Calculated properties

| Compound | Space group | Case | Method | Remark | Result | experiment |
|---|---|---|---|---|---|---|
| rhombohedral Mg4SeTe3 | R3m | on the lattice of Mg4STe3 | PBEsol | - | static dielectric constant 7.7 | - |
| monoclinic Ti2V3C4 | C2/m | - | SOGGA | - | formation energy -0.72 eV/atom | - |
| monoclinic In4AlSb3P2 | Cm | - | r²SCAN | - | calculated band gap 0.43 eV | - |
| rhombohedral Nb2AlN | R-3m | - | SevenNet-0 (machine-learned potential) | doubtful: it relaxed to a cell whose proportions differ from the given one's by over 8% | formation energy -0.77 eV/atom | - |
| Cd3Zn2S4Te | R3m | - | PBEsol | - | bulk modulus 61 GPa | - |
| tetragonal magnesium germanium nitride | I-42d | -3.6% biaxial strain in the (110) plane | AK13 | - | calculated band gap 4.00 eV | MgGeN2 (Pna21): band gap 4.28 eV (film, optical transmittance) |
| monoclinic Li5YO4 | C2/m | - | r2SCAN+D3(BJ) | - | mean electron effective mass 0.72 m_e | - |
| CoGe | Pnma | - | r²SCAN | without LO-TO splitting | highest zone-center phonon frequency 304 cm-1 | - |
| tetragonal Sc2RuIr | P4/mmm | - | PBEsol | - | volume 16.0 Å³/atom | - |
| orthorhombic lanthanum yttrium oxide | - | -2.4% biaxial strain in the (001) plane | r²SCAN | - | energy relative to the unstrained cell 13.48 meV/atom; mean in-plane stress, positive in tension -6.051 GPa | - |
| tetragonal LaVO4 | I41/amd | +3% uniaxial strain along [001] | PET-OMAD-S+D3(BJ) (machine-learned potential) | - | mean lattice thermal conductivity at 300 K 2.477 W/(m K); lattice thermal conductivity across the c axis at 300 K 2.126 W/(m K); lattice thermal conductivity along the c axis at 300 K 3.180 W/(m K); mean lattice thermal conductivity at 300 K with a single isotope of each element 2.479 W/(m K) | - |
| trigonal LiZrSe2 | P-3m1 | +1.5% uniaxial strain along [0001], other dimensions held | TM | - | density of states within about 0.2 eV of the Fermi level 0.397 states/eV per atom; mean Fermi velocity 5.255 10⁵ m/s; energy relative to the unstrained cell 1.226 meV/atom; uniaxial stress, positive in tension 1.461 GPa | - |
| trigonal HfZrInN | P-3m1 | - | PBEsol | - | bulk modulus 151 GPa | - |
| wurtzite gallium antimonide | P63mc | - | HISS | - | calculated band gap 0.92 eV | GaSb (P63mc): band gap 0.84 eV (nanostructure, monochromated valence EELS onset) |
| monoclinic lithium hexafluoroniobate | C2/m | - | PBEsol | without LO-TO splitting | highest zone-center phonon frequency 682 cm-1 | - |
| triclinic CuHg2GaTeS3 | P1 | - | r²SCAN | doubtful: the gap is so narrow that the bands may be inverted | mean electron effective mass 0.06 m_e | - |
| orthorhombic tungsten diphosphide | Immm | - | r2SCAN+rVV10 | - | volume 14.9 Å³/atom | WP2 (Cmc21): volume 14.64 Å³/atom (diffraction) |
| hcp cobalt | P63/mmc | - | r²SCAN | - | density of states within about 0.2 eV of the Fermi level 0.774 states/eV per atom; spin polarisation near the Fermi level -67.99 %; largest spin moment on one atom 1.818 μB | ordered moment 1.71 μB (powder, for Co) |
| chalcopyrite magnesium silicon nitride | I-42d | - | MS0 | - | calculated smallest direct gap 4.362 eV | MgSiN2 (Pna21): smallest direct gap 6.35 eV (film, optical transmittance) |
| orthorhombic Sr2YScAg4Zn2 | C222 | - | LDA | - | volume 22.3 Å³/atom | - |
| Zn4SSe2Te | R3m | - | AM05 | - | volume 23.1 Å³/atom | - |
| rhombohedral Ti2SnN | R3m | - | PET-OMat-S (machine-learned potential) | - | elastic constant C44 83.23 GPa; Poisson's ratio (Hill average) 0.282; longitudinal speed of sound in a polycrystal 6.074 km/s; transverse speed of sound in a polycrystal 3.344 km/s; elastic Debye temperature 455.3 K | - |
| tetragonal ZrGaAl2 | I4/mmm | at 15 GPa | rVV10 | - | lowest optical phonon at the zone centre (negative if imaginary) 93.51 cm⁻¹ | - |
| rhombohedral Sn3Si7 | R3m | - | HSE06 | - | formation energy 0.14 eV/atom | - |
| rhombohedral Ba3GeS4O | R3m | - | r²SCAN | - | formation energy -1.98 eV/atom | - |
| hexagonal KNaS | P63/mmc | - | LDA | doubtful: it relaxed to a cell whose proportions differ from the given one's by over 8% | formation energy -1.15 eV/atom | - |
| aluminum antimonide | - | -3.6% biaxial strain in the (001) plane | PBEsol | doubtful: two programs disagree under PBEsol | lattice thermal conductivity along the c axis at 300 K 39.05 W/(m K) | unstrained AlSb (F-43m): thermal conductivity 0.57 W/(cm K), or 57 W/(m K) (300 K, lattice part) |
| tetragonal SrMn2Sb2 | I4/mmm | at 0.5 GPa | MS-PBEl | - | calculated band gap 0.21 eV | - |
| Sc6AlN7 | Immm | +1.6% biaxial strain in the (001) plane | PET-OMAD-S (machine-learned potential) | - | lowest optical phonon at the zone centre (negative if imaginary) -109.6 cm⁻¹ | - |
| güggenite (MgCu2O3) | - | - | LDA | doubtful: a missing or small moment may come from starting with too little spin, or none | density of states within about 0.4 eV of the Fermi level 0.343 states/eV per atom | - |
| tetragonal tungsten(VI) oxytetrachloride | I4 | +0.5% biaxial strain in the (001) plane | HSE06 | - | calculated smallest direct gap 2.650 eV | - |
| cubic CoPt3Si8 | Pm-3m | - | HSE06 | - | density of states within about 0.4 eV of the Fermi level 0.135 states/eV per atom; shear modulus (Hill average) 39.72 GPa; Young's modulus (Hill average) 111.0 GPa; highest zone-centre vibration of the computed cell 439.0 cm⁻¹; energy of mixing from CoSi2 and PtSi2 in the Fm-3m structure -15.49 meV/atom; Poisson's ratio (Hill average) 0.397 | - |